In experiments on unstrained ZnSe (F-43m), the electron mass is 0.13 m_e. We ran WC on zinc-blende ZnSe (F-43m) (under biaxial strain of +2.4% in the (001) plane) and found that its m$_{e}$* is 0.09 mₑ. When ordered Sn$_{0.5}$Si$_{0.5}$O$_{2}$ (R-3m) is calculated with PBEsol, the m$_{e}$* is 0.54 mₑ.